## GeS2 (P42/nmc)
PBE+D3(BJ) results
volume per atom: 22.0 Å³/atom
lab value: GeS2 (I-42d): volume 22.88 Å³/atom (diffraction)

## ordered AlAs0.75P0.25 (P-43m)
PBEsol results
volume per atom: 22.2 Å³/atom

## Cs4NBr (P-43m)
PBEsol results
volume per atom: 66.2 Å³/atom

## InAlAsSb (Pmm2)
PET-OMAD-S (machine-learned potential) results
volume per atom: 28.4 Å³/atom

## HfVO4 (Pmc21)
PBE results
volume per atom: 18.0 Å³/atom

## RbAuI3 (C2/m)
PET-OMat-S+D3(BJ) (machine-learned potential) results
volume per atom: 39.7 Å³/atom
lab value: volume 40.85 Å³/atom (295 K, diffraction)

## ordered Cd0.5Zn0.5S (P3m1)
PBE results
volume per atom: 23.1 Å³/atom

## 3C-SiC (F-43m)
SCAN results
volume per atom: 10.4 Å³/atom
lab value: volume 10.35 Å³/atom (diffraction)